Computed values

Within hybrid DFT (HSE06), C2 Si1 Ti1 (P63mc, No. 186) is found to have a calculated smallest direct gap of 1.648 eV.
ordered Sn0.5Si0.5O2 (P21, No. 4) was studied in HSE06@PBE, where its calculated smallest direct gap equals 4.415 eV.
Al1 Ga1 N3 Sc1 (P3m1, No. 156) (in the unit cell of ScInAlN3) was studied in DFT-PBE, where its calculated smallest direct gap equals 1.911 eV.
As1 H8 Na2 O10 P1 (Pm, No. 6) was studied in HSE06@PBE, where its calculated smallest direct gap equals 6.402 eV.
Measurements on unstrained GeO2 (rutile, P42/mnm) find a band gap of 4.68 eV (10 K, optical absorption). Within HSE06@PBE, rutile GeO2 (P42/mnm, No. 136) (+1.6% strain along the [100] axis, no transverse cell relaxation) is found to have a calculated smallest direct gap of 2.808 eV.
Al2 Ga4 P3 Sb3 (P-4m2, No. 115) (uniaxially strained by -2.4% along [110]) was studied in GLLB-SC, where its calculated smallest direct gap equals 0.636 eV.
Within DFT (LDA), an atomically thin sheet of ordered PbS0.5Se0.5 (isotropic in-plane strain of +2%) is found to have a calculated smallest direct gap of 1.304 eV.
Within DFT (LDA), Be3 Se4 Zn1 (R3m, No. 160) (in the unit cell of Be3ZnS4) is found to have a calculated smallest direct gap of 2.827 eV.
In the lab, unstrained ZrS3 (ZrSe3 type, P21/m) shows a smallest direct gap of 2.57 eV (single crystal, E perpendicular to b, optical absorption). ZrS3 (P21/m) (-2% biaxial strain in the (001) plane) was studied in r²SCAN+rVV10, where its calculated smallest direct gap equals 1.289 eV.
InGaSSe (P-6m2) was studied in r²SCAN+rVV10, where its calculated smallest direct gap equals 0.998 eV.
Experiment gives unstrained O1 Zn1 (wurtzite, P63mc) a band gap of 3.4 eV (300 K). Within HSE06@PBE, O1 Zn1 (uniaxially strained by +0.8% along [1-100]) is found to have a calculated smallest direct gap of 2.450 eV.
In the lab, Cd0.5Ca0.5O (alloy, Fm-3m) shows an optical gap of 2.83 eV. Ca1 Cd1 O2 (P4/mmm, No. 123) was studied in DFT (LDA), where its calculated smallest direct gap equals 1.332 eV.
rhombohedral CsGeCl3 (R3m, No. 160) was studied in DFT (LDA), where its calculated smallest direct gap equals 0.595 eV.
Within DFT-PBE, a sheet of HgI2 is found to have a calculated smallest direct gap of 1.678 eV.
As measured, ZrO2 (monoclinic, P21/c) has a smallest direct gap of 5.3 eV (electron energy loss spectroscopy). Within HSEsol, anatase-type ZrO2 is found to have a calculated smallest direct gap of 5.773 eV.
As measured, FeAsS (P21/c) has a band gap of 0.78 eV. Within DFT-PBEsol, FeAsS (P21/c) is found to have a calculated smallest direct gap of 0.948 eV.